Calculations on hexagonal-diamond Ge (space group P63/mmc, No. 194) with AM05 yield a bulk elastic modulus of 69 GPa. Measurements on Ge (Fd-3m) find a bulk modulus of 76 GPa (isotropic aggregate from single-crystal elastic data). With Stillinger-Weber (force field), we obtain for Hg7S5Se2 (space group I-4m2, No. 119) a bulk elastic modulus of 63 GPa. Calculations on rock-salt LaTe (space group Fm-3m) with PBE yield a bulk elastic modulus of 54 GPa. Experiment gives it a bulk modulus of 60.6 GPa. Calculations on AgNaO (space group R3m, No. 160) with MACE-MPA-0 (machine-learned potential) yield a bulk elastic modulus of 52 GPa. With PET-MAD-S 1.6 (machine-learned potential), we obtain for Mo4WTaP6 (space group Pmm2, No. 25) a bulk elastic modulus of 197 GPa. Calculations on Hg2CdS3 (space group Imm2, No. 44) with Stillinger-Weber (force field) yield a bulk elastic modulus of 66 GPa. With PET-OMAD-S (machine-learned potential), we obtain for Ga2In4Sb3As3 (space group Cm, No. 8) a bulk elastic modulus of 49 GPa. With MACE-MPA-0 (machine-learned potential), we obtain for Sn2HfBa3O9 (space group P4/mmm, No. 123) a bulk elastic modulus of 141 GPa.